rock-salt PbTe (Fm-3m): theory against experiment

LO phonon. Calculations give 117 cm⁻¹ with r2SCAN+D4, 115 cm⁻¹ with DFT (r2SCAN), 98.8 cm⁻¹ with BLYP, 105 cm⁻¹ with RPBE, 118 cm⁻¹ with r2SCAN+rVV10, 107 cm⁻¹ with DFT (PBE), 119 cm⁻¹ with HSEsol, 117 cm⁻¹ with hybrid DFT (HSE06), 118 cm⁻¹ with r2SCAN+D3, 118 cm⁻¹ with revPBE+D3, 114 cm⁻¹ with DFT (LDA), 125 cm⁻¹ with HSE06+D3, 112 cm⁻¹ with DFT (PBEsol) and 105 cm⁻¹ with revPBE. Experiment gives 112 cm⁻¹ and 114 cm⁻¹ (NaCl type, 300 K).

Band gap. Calculations give 0.80 eV with DFT (PBE), 1.15 eV with hybrid DFT (HSE06), 0.95 eV with BEEF-vdW, 1.68 eV with TASK, on the r2SCAN+rVV10 structure, 1.06 eV with GW (G₀W₀@PBE), 1.09 eV with mBJ, 1.24 eV with GW (G₀W₀@r2SCAN), 0.57 eV with DFT (LDA), 0.65 eV with DFT (PBEsol), 0.19 eV with HSE06 with spin-orbit coupling, on the r2SCAN+rVV10 structure, 1.06 eV with r2SCAN+D4, 0.84 eV with revPBE, 0.97 eV with GW (G₀W₀@PBEsol) and 1.01 eV with GW (G₀W₀@LDA). In the lab it is 0.19 eV (rock salt, 4 K, earlier experiment).

Transverse speed of sound. Calculations give 1.8 km/s with vdW-DF-cx, 1.83 km/s with r2SCAN+D4, 1.543 km/s with PET-OMAD-S (machine-learned potential), 1.651 km/s with SevenNet-0 (machine-learned potential), 1.752 km/s with DFT (PBE), 1.79 km/s with AM05, 1.776 km/s with rev-vdW-DF2, 1.815 km/s with MS2, 1.84 km/s with r2SCAN+rVV10, 1.812 km/s with DFT (PBEsol), 1.861 km/s with DFT (LDA), 1.817 km/s with DFT (r2SCAN), 1.72 km/s with revPBE and 1.8 km/s with PBE+D3. Experiment gives 1600 m/s, or 1.6 km/s (NaCl type), 1610 m/s, or 1.61 km/s (300 K, ultrasonic pulse-echo) and 1559 m/s, or 1.559 km/s.